Computed values

Formula & Space group & System & Theory & net spin moment [μB/atom] & experimental value \\
\hline
Gd$_2$InO$_7$Sb & Imma & - & PBE+U & 1.27 & - \\
MnSnAs2O8 & C2/c & - & r2SCAN meta-GGA & 0.25 & - \\
Co3Cu & Pmmm & - & DFT (PBEsol) & 1.21 & - \\
perovskite-type BGdRh$_3$ & - & - & DFT (PBEsol) & 1.40 & saturation moment per atom = 1.374 μB (cubic perovskite, ceramic, 2 K, isothermal magnetisation) \\
Mn-Fe-Pt-Ni compound MnFePtNi$_5$ & Immm & ε_[001] = +2%, uniaxial & DFT (PBEsol) & 1.20 & - \\
CCoMnSe & Pmn2$_1$ & - & r2SCAN meta-GGA & 0.50 & - \\
Cu$_2$CdSnO$_4$ (copper cadmium tin oxide) & P-3m1 & under biaxial strain of +0.75% in the (0001) plane & DFT (PBEsol) & 0.07 & - \\
ScMn$_3$ZnO$_8$ (scandium manganese zinc oxide) & P6$_3$mc & - & r2SCAN meta-GGA & 0.77 & - \\